Simulation summary

Formula & Space group & Case & Theory & Result & experiment \\
\hline
Zn2SSe & R3m & uniaxial strain ε = -0.8% along [0001] & PBEsol & unit cell dimension a 3.895 Å; cell length c 18.91 Å; crystal density 4.847 g/cm³; mean NN distance 2.346 Å; shortest S–X distance (X in the first shell) 2.311 Å; distance from S to its farthest first-shell neighbor 2.354 Å & - \\
PbSnO2 & - & isolated sheet & PBEsol & unit cell dimension a 3.855 Å; mean NN distance 2.253 Å; height difference Δz between the highest and lowest atoms 2.383 Å; shortest O–X distance (X in the first shell) 2.239 Å; distance from O to its farthest first-shell neighbor 2.294 Å & - \\
KHfPBr2 & P-6m2 & - & PBEsol & unit cell dimension a 4.344 Å; cell length c 9.260 Å; crystal density 4.482 g/cm³; mean NN distance 2.706 Å & - \\
SbVCl4I4 & Pmmm & - & PBE+D3(BJ) & unit cell dimension a 3.960 Å; cell length b 8.112 Å; cell length c 9.410 Å; crystal density 4.517 g/cm³; mean NN distance 2.559 Å; shortest I–X distance (X in the first shell) 2.747 Å & - \\
InSe & I4/mcm & uniaxial strain ε = -1% along [001] & r2SCAN & unit cell dimension a 8.172 Å; cell length c 6.754 Å; crystal density 5.707 g/cm³; mean NN distance 2.807 Å; shortest In–X distance (X in the first shell) 2.617 Å; distance from In to its farthest first-shell neighbor 3.463 Å & unstrained InSe (phase not stated): density = 5.55 g/cm³ \\
Sc5AlN6 & C2/m & (001)-plane biaxial strain: -2% & PBE & unit cell dimension a 13.48 Å; cell length b 3.089 Å; cell length c 6.346 Å; crystal density 4.329 g/cm³; mean NN distance 2.158 Å; shortest N–X distance (X in the first shell) 2.125 Å & - \\
α-Si3N4 & - & (11-20)-plane biaxial strain: +1.6% & PBE & unit cell dimension a 7.884 Å; cell length c 5.751 Å; crystal density 3.050 g/cm³; mean NN distance 1.750 Å; shortest Si–X distance (X in the first shell) 1.744 Å; distance from Si to its farthest first-shell neighbor 1.778 Å & unstrained Si3N4 (α, P31c): a = 7.748 Å (X-ray diffraction), density = 3.2 g/cm³ (300 K) \\
RuNiGe2 & Pmc2_1 & (001)-plane biaxial strain: +1.2% & r2SCAN & unit cell dimension a 3.199 Å; cell length b 6.268 Å; cell length c 5.672 Å; crystal density 8.909 g/cm³; mean NN distance 2.395 Å; shortest Ni–X distance (X in the first shell) 2.371 Å & - \\
Cd4Ca4As3PCl4 & P-6m2 & +0.5% biaxial strain in the (0001) plane & PBE & unit cell dimension a 9.425 Å; cell length c 6.053 Å; crystal density 3.592 g/cm³; mean NN distance 2.703 Å; shortest P–X distance (X in the first shell) 2.652 Å; distance from P to its farthest first-shell neighbor 2.652 Å & - \\
BaCr3O6 & C2/m & - & PBE+U & unit cell dimension a 20.91 Å; cell length b 3.936 Å; cell length c 5.810 Å; conventional unit cell angle β 97.80 ° & - \\
Co6Pd & C2/m & (001)-plane biaxial strain: -1.2% & PBEsol & unit cell dimension a 7.815 Å; cell length b 3.491 Å; cell length c 5.667 Å; crystal density 9.987 g/cm³; mean NN distance 2.421 Å; shortest Pd–X distance (X in the first shell) 2.498 Å & - \\
CsRb2MnF5 & P4/mbm & - & PBE+U & unit cell dimension a 7.665 Å; cell length c 6.732 Å & - \\
LiLaV3O8 & P3 & - & PBE+U & unit cell dimension a 5.976 Å; cell length c 5.171 Å & - \\
WSn3O8 & Pmmm & +0.5% biaxial strain in the (100) plane & PBEsol & unit cell dimension a 3.161 Å; cell length b 6.789 Å; cell length c 6.890 Å; crystal density 7.503 g/cm³; mean NN distance 2.037 Å; shortest W–X distance (X in the first shell) 1.941 Å & - \\
RuPdGe2 & P2_1 & (001)-plane biaxial strain: -1.2% & PBE & unit cell dimension a 4.832 Å; cell length b 4.884 Å; cell length c 5.103 Å; crystal density 9.731 g/cm³; mean NN distance 2.496 Å; shortest Pd–X distance (X in the first shell) 2.513 Å & - \\
B2 CoTi & Pm-3m & - & PBE & unit cell dimension a 2.985 Å; crystal density 6.670 g/cm³; mean NN distance 2.585 Å & a = 2.986 Å (powder, X-ray diffraction) \\
zinc-blende FeN & F-43m & - & PBEsol & unit cell dimension a 4.187 Å; crystal density 6.320 g/cm³; mean NN distance 1.813 Å & a = 4.33 Å (γ″, zincblende) \\
SnPbSi2O8 & Pmmm & - & PBE & unit cell dimension a 3.011 Å; cell length b 6.537 Å; cell length c 6.682 Å; crystal density 6.441 g/cm³; mean NN distance 1.903 Å & - \\
In2AlP3 & Imm2 & - & PBEsol & unit cell dimension a 4.057 Å; cell length b 12.16 Å; cell length c 5.733 Å; crystal density 4.104 g/cm³; mean NN distance 2.424 Å & - \\
HfSnSe4 & P-4m2 & at 1 GPa & PBEsol & unit cell dimension a 4.537 Å; cell length c 6.979 Å; crystal density 7.086 g/cm³; mean NN distance 2.640 Å; shortest Hf–X distance (X in the first shell) 2.588 Å; distance from Hf to its farthest first-shell neighbor 2.588 Å & - \\
K2NiF4-type La2CoO4 & - & (110)-plane biaxial strain: +2% & PBE & unit cell dimension a 3.824 Å; cell length c 13.09 Å; crystal density 6.959 g/cm³; mean NN distance 2.176 Å; shortest La–X distance (X in the first shell) 2.388 Å; distance from La to its farthest first-shell neighbor 2.815 Å & - \\
MoVS2Se2 & P3m1 & - & PBE+D3(BJ) & unit cell dimension a 3.214 Å; cell length c 12.13 Å; crystal density 5.645 g/cm³; mean NN distance 2.415 Å; shortest S–X distance (X in the first shell) 2.339 Å; distance from S to its farthest first-shell neighbor 2.402 Å & - \\
In2TeS & Ima2 & -2.4% biaxial strain in the (001) plane & PBEsol & unit cell dimension a 6.579 Å; cell length b 7.933 Å; cell length c 8.272 Å; crystal density 5.990 g/cm³; mean NN distance 2.769 Å; shortest Te–X distance (X in the first shell) 2.814 Å & - \\
InGaZnO4 & R3m & (0001)-plane biaxial strain: -1% & PBEsol & unit cell dimension a 3.284 Å; cell length c 26.05 Å; crystal density 6.426 g/cm³; mean NN distance 1.980 Å; shortest Zn–X distance (X in the first shell) 1.968 Å; distance from Zn to its farthest first-shell neighbor 1.987 Å & InGaZnO4 (amorphous): density = 5.9 g/cm³ (film, X-ray reflectivity) \\
MgZnO2 & R-3m & -0.8% biaxial strain in the (0001) plane & PBE & unit cell dimension a 3.017 Å; cell length c 14.88 Å; crystal density 5.167 g/cm³; mean NN distance 2.126 Å; shortest O–X distance (X in the first shell) 2.113 Å; distance from O to its farthest first-shell neighbor 2.164 Å & - \\
Ag3Cu4Al3 & P3m1 & (0001)-plane biaxial strain: +3% & r2SCAN & unit cell dimension a 2.885 Å; cell length c 20.67 Å; crystal density 7.341 g/cm³; mean NN distance 2.606 Å; shortest Ag–X distance (X in the first shell) 2.720 Å; distance from Ag to its farthest first-shell neighbor 2.885 Å & - \\
IrCoNi2Si4 & Pm & (001)-plane biaxial strain: +1.2% & PBEsol & unit cell dimension a 5.310 Å; cell length b 3.283 Å; cell length c 5.744 Å; crystal density 7.975 g/cm³; mean NN distance 2.299 Å; shortest Co–X distance (X in the first shell) 2.302 Å & - \\
Si3C2 & Cm & -1.6% uniaxial strain along [010] & PBE & unit cell dimension a 18.15 Å; cell length b 2.873 Å; cell length c 4.704 Å; crystal density 3.032 g/cm³; mean NN distance 1.853 Å; shortest Si–X distance (X in the first shell) 1.840 Å & - \\
TaSbO5 & Cmmm & at 20 GPa & PBE & unit cell dimension a 7.487 Å; cell length b 8.061 Å; cell length c 7.432 Å; crystal density 5.666 g/cm³; mean NN distance 1.848 Å & - \\
Ga8SeS7 & P3m1 & at 1 GPa & PBE+D3(BJ) & unit cell dimension a 3.591 Å; cell length c 30.42 Å; crystal density 4.211 g/cm³; mean NN distance 2.349 Å; shortest Ga–X distance (X in the first shell) 2.338 Å; distance from Ga to its farthest first-shell neighbor 2.438 Å & - \\
SrAl6ZrO12 & C2 & (100)-plane biaxial strain: -2% & PBE & unit cell dimension a 10.61 Å; cell length b 8.627 Å; cell length c 5.877 Å; crystal density 3.632 g/cm³; mean NN distance 1.807 Å; shortest Sr–X distance (X in the first shell) 2.392 Å & - \\
Hf3TiN4 & I4/mmm & - & PBE & unit cell dimension a 4.482 Å; cell length c 8.949 Å; crystal density 11.81 g/cm³; mean NN distance 2.237 Å; shortest N–X distance (X in the first shell) 2.234 Å; distance from N to its farthest first-shell neighbor 2.241 Å & - \\